DFT results

With PBEsol+D3(BJ), we obtain for MgCdSSe [No. 156] (-2.4% equibiaxial strain in (10-10)) a calculated minimum direct band gap of 1.236 eV.

Calculations on Ti3WIrCu5 [No. 38] (4 GPa) with r2SCAN meta-GGA yield an a-axis lattice constant of 4.364 Å, a cell length b of 4.348 Å, a c lattice constant of 14.17 Å, a ρ of 10.35 g/cm3, an average nearest-neighbor distance of 2.558 Å and a shortest center-to-vertex distance in the Cu coordination polyhedron of 2.485 Å.

Experiment gives CO2 (Pa-3) at ambient pressure a volume of 14.82 Å³/atom (150 K, diffraction). Calculations on alpha-cristobalite-type CO2 [No. 92] (9 GPa) with optB88-vdW yield a V/N of 7.2 Å^3/atom.

Calculations on RbAgF3 [No. 221] (initial space group Cmmm) with DFT (PBE) yield a density of electronic states g(E) within roughly 0.4 eV on either side of the Fermi level of 0.301 states/eV per atom, an arithmetic mean of the Voigt and Reuss shear moduli of 20.34 GPa, a Hill-averaged Young's modulus of 54.43 GPa, a C11 of 94.29 GPa, a C12 of 37.04 GPa and a C44 of 16.13 GPa.

Calculations on In6Se5S [No. 8] with PBE+D3(BJ) yield an a-axis lattice constant of 16.70 Å, a cell length b of 4.013 Å, a c lattice constant of 12.42 Å, a ρ of 5.362 g/cm3, an average nearest-neighbor distance of 2.629 Å and a lattice angle β of the conventional cell of 123.8 degrees.

As measured, Nb (Im-3m) has a longitudinal speed of sound of 5100 m/s (bcc, 293 K), a transverse speed of sound of 2.1 km/s (polycrystal, 293 K) and a Debye temperature of 276 K (calorimetric, low-temperature limit). Calculations on Nb with CHGNet 0.3.0 (machine-learned potential) yield a vL (polycrystal) of 4.160 km s⁻¹, a transverse acoustic velocity vT in polycrystalline form of 1.076 km s⁻¹ and a Debye temperature from elastic constants of 138.3 K.

With DFT (PBE), we obtain for ZnSiN2 [No. 156] a V/N of 10.8 Å^3/atom.

With DFT-LDA, we obtain for HgIn2Te4 [No. 40] a heat of formation of -0.27 eV atom⁻¹.